{"formula": "ordered Cd₀.₅Zn₀.₅O", "sg": "P4/mmm", "case": "at 1 GPa", "xc": "rev-vdW-DF2", "V/N [Å^3/atom]": 12}
{"formula": "Nb3VO8", "sg": "Cmmm", "case": "+1.2% uniaxial strain along [001]", "xc": "DFT-PBEsol", "V/N [Å^3/atom]": 11}
{"formula": "Al₂Cu", "sg": "I4/mmm", "case": "+2% uniaxial strain along [100]", "xc": "EAM (force field)", "V/N [Å^3/atom]": 14, "observed": "unstrained Al2Cu (I4/mcm): volume = 14.96 Å³/atom (diffraction)"}
{"formula": "lutetium orthoniobate (LuNbO₄)", "sg": "P-4m2", "xc": "MACE-MPA-0+D3(BJ) (machine-learned potential)", "V/N [Å^3/atom]": 11}
{"formula": "BaSrZrSnO₆", "sg": "I-4", "xc": "DFT-PBE", "V/N [Å^3/atom]": 14}
{"formula": "indium monoarsenide (InAs)", "sg": "P6₃/mmc", "xc": "DFT-PBEsol", "V/N [Å^3/atom]": 23, "observed": "InAs (F-43m): volume = 27.79 Å³/atom (diffraction)"}
{"formula": "m-hafnium(IV) oxide", "case": "-0.75% biaxial strain in the (001) plane", "xc": "DFT-PBE", "V/N [Å^3/atom]": 12, "observed": "unstrained HfO2 (P21/c): volume = 11.53 Å³/atom (diffraction)"}
{"formula": "B27 iron monoboride", "case": "+2% biaxial strain in the (001) plane", "xc": "PET-OMat-S (machine-learned potential)", "V/N [Å^3/atom]": 8, "observed": "unstrained FeB (Pnma): volume = 8.23 Å³/atom (300 K, diffraction)"}